Simulation summary

PBEsol gives rhombohedral Nb3CrC3 [R3m, no. 160] a formation energy of -0.53 eV per atom. rVV10 predicts that rhombohedral ScSbSeTe2 [R3m, no. 160] has a calculated band gap of 0.47 eV. MACE-MPA-0 (machine-learned potential) gives tetragonal SrMgSb [I4/mmm, no. 139] a shear modulus (Hill average) of 22.24 GPa, a Young's modulus (Hill average) of 56.13 GPa, an elastic constant C11 of 64.18 GPa, an elastic constant C12 of 32.68 GPa, an elastic constant C13 of 19.72 GPa and an elastic constant C33 of 80.73 GPa. HLE16 predicts that Rb4O8ICl3 [Imm2] (remark: doubtful) has an electron effective mass of 1.11 electron masses. PBEsol gives monoclinic PbTi3O7 [P21/m, no. 11] (uniaxial strain ε = +1.5% along [010]) a volume of 12.1 Å³ per atom. PBEsol gives tetragonal zircon bismuth vanadate ((001) plane strained biaxially by +2.4%, remaining dimensions unchanged) a calculated smallest direct gap of 2.753 eV. optB88-vdW predicts that PbFBr [C2/m] has a volume of 27.8 Å³ per atom. When PbFBr (P4/nmm) is measured, the volume is 22.10 Å³/atom (diffraction). MS0 predicts that rhombohedral Cd3HgS2Te2 [R3m, no. 160] (remark: doubtful: it includes the strain energy of another functional's geometry) has a formation energy of -0.44 eV per atom. HSE06@PBE gives monoclinic Lu2AlNbO7 [Cm, no. 8] ((001) plane strained biaxially by +1.6%, remaining dimensions unchanged) a calculated band gap of 6.03 eV. r2SCAN predicts that InGaN2 [P-3m1] has a lattice constant a of 3.144 Å, a lattice constant c of 15.48 Å, a density of 7.989 g/cm³ and a mean distance to the nearest neighbour of 2.214 Å. SCAN+rVV10 predicts that trigonal Rh4NiCu [P3m1, no. 156] (uniaxial ε_[0001] = -2.4%, ε_⊥ = 0) has a density of states within about 0.2 eV of the Fermi level of 1.172 states/eV per atom, a spin polarisation near the Fermi level of -2.73 % and a largest spin moment on one atom of 0.963 μB. r2SCAN gives A15 V3Au (uniaxial strain ε = -0.5% along [001]) a density of 10.24 g/cm³, a mean distance to the nearest neighbour of 2.486 Å, a shortest distance from Au to its first shell of neighbours of 2.700 Å, a longest distance from Au to its first shell of neighbours of 2.709 Å and a mean transverse strain of 0.117 %. r2SCAN+SOC gives tetragonal Zr4MoGa3 [I4/mcm, no. 140] (at 8 gigapascals) a density of states within about 0.4 eV of the Fermi level of 0.827 states/eV per atom. PBEsol gives tetragonal ordered Ba0.75Ca0.25S [P4/mmm, no. 123] an elastic constant C33 of 109.1 GPa, an elastic constant C44 of 19.63 GPa, a Poisson's ratio (Hill average) of 0.261, a longitudinal speed of sound in a polycrystal of 4.585 km/s, a transverse speed of sound in a polycrystal of 2.607 km/s and an elastic Debye temperature of 278.5 K. r2SCAN predicts that monoclinic Ta2Nb4As3Sb3 [Cm, no. 8] has a density of 9.448 g/cm³, a mean distance to the nearest neighbour of 2.667 Å, a lattice constant a of 12.65 Å, a lattice constant b of 3.551 Å, a lattice constant c of 10.80 Å and a β of the conventional cell of 106.6 °. r2SCAN+SOC gives rhombohedral BaLa2Ir [R-3m, no. 166] (+0.5% (0001) biaxial strain) (remark: doubtful) a mean Fermi velocity of 2.926 10⁵ m/s. TASK gives orthorhombic Co4Al3Ge [Pmmm, no. 47] (uniaxial strain ε = -3% along [001]) a calculated band gap of 0.00 eV. rev-vdW-DF2 predicts that orthorhombic Ti2VMoS8 [Pmm2, no. 25] has a formation energy of -1.16 eV per atom. HSE06 predicts that tetragonal LaPd6Bi [P4/mmm, no. 123] has a calculated band gap of 0.00 eV. AM05 gives tetragonal Pb4SnS3Se2 [I4/mmm, no. 139] (at 1 gigapascals) a volume of 26.2 Å³ per atom. PET-MAD-S 1.6 (machine-learned potential) gives tetragonal Cu4Ga2N [I41/amd, no. 141] (remark: doubtful: it relaxed to a cell whose proportions differ from the given one's by over 8%) an elastic constant C44 of 34.05 GPa, a Poisson's ratio (Hill average) of 0.375, a longitudinal speed of sound in a polycrystal of 4.599 km/s, a transverse speed of sound in a polycrystal of 2.056 km/s and an elastic Debye temperature of 298.2 K. rev-vdW-DF2 predicts that trigonal TiSnS2Te2 [P-3m1, no. 164] (remark: doubtful: it relaxed to a cell whose proportions differ from the given one's by over 8%) has a calculated band gap of 0.00 eV. r2SCAN predicts that orthorhombic Fe5Pt4Pd [Pmmm, no. 47] has a density of states within about 0.2 eV of the Fermi level of 0.578 states/eV per atom, a spin polarisation near the Fermi level of -54.61 % and a largest spin moment on one atom of 3.351 μB. AM05 predicts that rhombohedral Zr6CSb [R-3, no. 148] has a volume of 20.2 Å³ per atom.